Simulation summary

According to GFN1-xTB (tight binding), titanium dioxide in P3221 has a V/N of 17.0 Å³ per atom. When TiO2 (P42/mnm) is measured, the volume is 10.41 Å³/atom (diffraction).
According to rev-vdW-DF2, ordered ZrS1.5Se0.5 in P3m1 has a V/N of 23.1 Å³ per atom.
At the DFT-PBEsol level, ordered Sn0.5Ge0.5 in P63mc shows a C44 of 25.56 GPa, a Voigt-Reuss-Hill Poisson ratio ν_VRH of 0.253, a calculated Vickers hardness (empirical relation) of 4.737 GPa, a longitudinal wave velocity of the polycrystalline aggregate of 4.125 km s⁻¹, a speed of sound (shear waves, polycrystal) of 2.372 km s⁻¹ and a ΘD (elastic) of 256.8 K.
According to GW (G0W0@PBE), SnTeO4 in Cmmm has a calculated lowest direct bandgap of 2.642 eV.